Calculated properties

## villiaumite (NaF), -3% [110] uniaxial strain, lateral dimensions fixed
GW (G0W0@PBEsol) results
calculated smallest direct gap: 10.78 eV
experimental value: unstrained NaF (Fm-3m): band gap = 11.5 eV

## Ag (Fm-3m)
PET-OMAD-S (machine-learned potential) results
shear modulus (Hill average): 40.62 GPa
Young's modulus (Hill average): 108.8 GPa
elastic constant C11: 148.2 GPa
elastic constant C12: 94.60 GPa
elastic constant C44: 53.71 GPa
Poisson's ratio (Hill average): 0.339
experimental value: shear modulus = 27 GPa (isotropic), Young's modulus = 75.8 GPa (298 K), C11 = 124 GPa (single crystal, 300 K), C12 = 93 GPa (single crystal, 300 K), C44 = 46.1 GPa (single crystal), Poisson's ratio = 0.367 (fcc)

## HfRuPtSi2 (I-4m2)
GGA-PBEsol results
volume: 15.2 Å³ per atom

## WRu2Al (Fm-3m)
DFT-LDA results
remark: without LO-TO splitting
highest zone-center phonon frequency: 317 cm⁻¹